Calculated properties

WCrS2Se2 (P3m1), (0001)-plane biaxial strain: -3%, cell clamped out of plane
functional: GGA-PBEsol
calculated E_gap: 0.4 eV

Sr2Ag2CTe (P-6m2)
functional: GGA-PBE
mean atomic volume: 25 Å3/atom

BaMnSTe (Pmm2)
functional: GGA-PBE
calculated E_gap: 0.0 eV

Cd3Hg3Zn2Se8 (Cmm2), +1.6% biaxial strain in the (001) plane
functional: GGA-PBEsol
lattice constant a: 8.602 Å
b-axis lattice constant: 8.602 Å
lattice parameter c: 11.69 Å
volumetric mass density: 6.532 g cm⁻³
mean nearest-neighbor separation: 2.534 Å
d_min(Zn–first shell): 2.466 Å

titanium dioxide (Fd-3m), at p = 1.5 GPa
functional: WC
calculated smallest valence-to-conduction band gap at the same k-point: 3.364 eV
experiment: TiO2 (anatase, I41/amd) at ambient pressure: smallest direct gap 3.5 eV

In7AlAs3Sb5 (P3m1)
functional: GGA-PBEsol
ΔHf: -0.1 eV/atom

Y2TaNbO8 (C2), -2.25% biaxial strain in the (100) plane, other dimensions held
functional: MACE-MPA-0 (machine-learned potential)
elastic strain energy: 14.14 meV atom⁻¹
average in-plane stress (tensile positive): -8.407 GPa

HfVN2 (P4/mmm)
functional: r²SCAN
remark: not the ground state
net magnetization: 0.5 μ_B/atom

KLiMn3O7 (Fmmm)
functional: r²SCAN
net magnetization: 0.8 μ_B/atom

WZrS3Se (P3m1), ε_biax = -1.2% in the (0001) plane
functional: r2SCAN+D3(BJ)
remark: doubtful
density of states N(E) averaged over approximately EF ± 0.2 eV: 0.195 states/eV per atom

EuAl2Si2 (P-3m1), +1.5% uniaxial strain along [0001], other dimensions held
functional: GGA-PBE
largest atomic spin magnetic moment: 6.509 μB
elastic strain energy: 1.240 meV atom⁻¹
uniaxial stress (+ tensile, − compressive): 1.410 GPa

SnCd6SeTe6 (Cm)
functional: PET-OMAD-S (machine-learned potential)
remark: doubtful
ΔHf: -0.3 eV/atom

HfSeTe (P3m1), +3% uniaxial strain along [11-20], other dimensions held
functional: PBE+D3(BJ)
mean nearest-neighbor separation: 2.755 Å
d_min(Hf–first shell): 2.658 Å
maximum first-shell bond length around hafnium: 2.896 Å

Ga2PBr (P-6m2)
functional: rev-vdW-DF2
mean atomic volume: 30 Å3/atom

AgFeF4 (Cmmm)
functional: GGA-PBEsol
mean atomic volume: 14 Å3/atom

ordered In0.5Al0.5P (P-4m2), ε_biax = +1.6% in the (001) plane
functional: GGA-PBE
calculated smallest valence-to-conduction band gap at the same k-point: 1.526 eV
experiment: In0.5Al0.5P (zincblende random alloy, F-43m): smallest direct gap 2.6 eV (film, low-temperature optical absorption)

GaAlN2 (P3m1), -1% uniaxial strain along [0001]
functional: GGA-PBEsol
lowest zone-centre optic mode frequency (negative when imaginary): 117.5 1/cm
mean high-frequency relative permittivity: 5.111
long-wavelength refractive index n∞ averaged over polarisation directions: 2.261
ne − no: 0.031
experiment: Al0.5Ga0.5N (alloy, P63mc): electronic permittivity 4.4 (film, in the basal plane, infrared ellipsometry)

La-123 (Pmmm)
functional: GGA-PBE
remark: doubtful
density of states N(E) averaged over approximately EF ± 0.4 eV: 0.327 states/eV per atom

Nb2W2S5TeSe2 (Pm), shear strain of +3.38% between the [010] and [100] directions
functional: GGA-PBE
density of states N(E) averaged over approximately EF ± 0.4 eV: 0.338 states/eV per atom

Pb2ZnSe2Te (Immm)
functional: PET-OMat-S (machine-learned potential)
mean atomic volume: 28 Å3/atom

RuFe5Pt2 (Cmmm)
functional: GGA-PBE
maximum first-shell bond length around platinum: 2.697 Å

ordered Ta0.4Nb0.6N (P-6m2), ε_biax = -0.8% in the (0001) plane
functional: PET-OMat-S (machine-learned potential)
mean atomic volume: 11 Å3/atom

CuAu-ordered In0.5Ga0.5P, ε_biax = +1.5% in the (001) plane
functional: GGA-PBE
remark: without LO-TO splitting
highest optical phonon frequency at Γ: 317 1/cm
experiment: unstrained In0.5Ga0.5P (alloy, F-43m): highest zone-centre phonon 372 cm⁻¹ (infrared transmission)

WTeSe, 2D sheet
functional: GGA-PBEsol
lowest zone-centre optic mode frequency (negative when imaginary): 81.12 1/cm

KNaPbN2 (P-4m2), -0.75% uniaxial strain along [110]
functional: CHGNet 0.3.0 (machine-learned potential)
mean atomic volume: 21 Å3/atom

Ga2AlBP4 (Pmm2)
functional: rVV10
remark: doubtful
hole effective mass mh* harmonically averaged over directions: 0.901 mₑ

Co2Pt5NiSi8 (Cm)
functional: r²SCAN
remark: doubtful: it includes the strain energy of another functional's geometry
ΔHf: -0.6 eV/atom

MnZn4S5 (P3m1), (11-20)-plane biaxial strain: -2.4%, cell clamped out of plane
functional: GGA-PBEsol
largest atomic spin magnetic moment: 4.415 μB

TiSi (Cmmm), -1% biaxial strain in the (001) plane
functional: SCAN
density of states N(E) averaged over approximately EF ± 0.2 eV: 0.543 states/eV per atom
elastic strain energy: 1.768 meV atom⁻¹
average in-plane stress (tensile positive): -1.833 GPa

RuNi (R-3m)
functional: DFT-LDA
density of states N(E) averaged over approximately EF ± 0.2 eV: 1.311 states/eV per atom
average vF: 3.732 10⁵ m/s

HfZrNbN3 (Imm2), +1.5% biaxial strain in the (100) plane
functional: DFT-LDA
density of states N(E) averaged over approximately EF ± 0.2 eV: 0.354 states/eV per atom

W2MoSi6 (C2/m), ε_biax = -4.5% in the (001) plane
functional: GGA-PBEsol
density of states N(E) averaged over approximately EF ± 0.2 eV: 0.115 states/eV per atom